Calculated properties

compound; space group; system; measured; theory; remark; top zone-centre optical mode [cm⁻¹]
In3PAs2; Imm2; -; -; MACE-MPA-0 (machine-learned potential); without LO-TO splitting; 299
Ru3Ni; P-6m2; +3% biaxial strain in the (0001) plane; -; PBE; without LO-TO splitting; 270
Ba2YNbO6; Fm-3m; +1.5% uniaxial strain along [111], other dimensions held; unstrained Ba2YNbO6 (Fm-3m): highest zone-centre phonon 806 cm⁻¹ (powder, Raman); PBE; without LO-TO splitting; 760
2H-CrSe2; -; +2% biaxial strain in the (0001) plane; -; rev-vdW-DF2; without LO-TO splitting; 387
CsAlBrF2; Imm2; -; -; PET-MAD-S 1.6 (machine-learned potential); without LO-TO splitting; 756
YSb; Fm-3m; on the lattice of YAs; -; PET-OMat-S (machine-learned potential); without LO-TO splitting; 221
Hf3Zr2CN4; R3m; -; -; PET-OMat-S (machine-learned potential); without LO-TO splitting; 607
WMoO6; P4212; -; -; CHGNet 0.3.0 (machine-learned potential); "doubtful; without LO-TO splitting"; 1049
MgSnAs2; P3m1; -; -; revPBE; without LO-TO splitting; 313
La2ScInO6; Fm-3m; -; -; MACE-MPA-0 (machine-learned potential); without LO-TO splitting; 779
MgSiNSb; P3m1; -; -; SevenNet-0+D3(BJ) (machine-learned potential); "doubtful: it relaxed to a cell whose proportions differ from the given one's by over 8%; without LO-TO splitting"; 831
InAl3O6; R3; -; -; PBEsol; without LO-TO splitting; 702
In2SeS; R3m; -; -; PBE+D3(BJ); without LO-TO splitting; 263
BaCaF2Cl2; P4mm; +1.6% uniaxial strain along [001]; -; LDA; without LO-TO splitting; 322
Hf2TiS3Se3; -; 2D sheet, +1% biaxial strain in its plane; -; PBE; without LO-TO splitting; 310
Fe2CoPd; P4/mmm; -1.5% biaxial strain in the (001) plane; -; EAM (force field); without LO-TO splitting; 288
SrAl4; I4/mmm; +3% uniaxial strain along [001], other dimensions held; -; PBE; without LO-TO splitting; 330
MgZnO2; R-3m; -0.8% biaxial strain in the (0001) plane; -; PBE; without LO-TO splitting; 529
Cd2AsBr; P3m1; +1% biaxial strain in the (0001) plane, other dimensions held; -; PBE; without LO-TO splitting; 202
VC2; P6/mmm; on the lattice of VB2; -; PBE; without LO-TO splitting; 385
CdHgSTe; P3m1; -1% biaxial strain in the (0001) plane; -; PW91; without LO-TO splitting; 250
BiTlSe2; R-3m; -; -; PET-OMat-S (machine-learned potential); without LO-TO splitting; 139
AuIn; P4/mmm; -; -; PBE; without LO-TO splitting; 83
In2Te3; -; sheet; -; PET-OMat-S (machine-learned potential); without LO-TO splitting; 150
InGa3Al2N6; R3; -; -; PET-OMAD-S (machine-learned potential); without LO-TO splitting; 715
TiNi2Ag; Fm-3m; -; -; PBEsol; without LO-TO splitting; 236
LaKO2; P63/mmc; -; -; SevenNet-0 (machine-learned potential); without LO-TO splitting; 461
ZrTiN2; P4/mmm; -; -; PBE; without LO-TO splitting; 552
MnFeCo6; P4/mmm; -; -; MEAM (force field); without LO-TO splitting; 274
InGaAl2P4; R3m; -3% biaxial strain in the (0001) plane; -; PET-OMAD-S (machine-learned potential); without LO-TO splitting; 465
ZrPtSi; F-43m; -1.5% biaxial strain in the (001) plane; -; PET-MAD-S 1.6+D3(BJ) (machine-learned potential); without LO-TO splitting; 295
MgGeZn2O4; Cm; -; -; MACE-MPA-0 (machine-learned potential); without LO-TO splitting; 599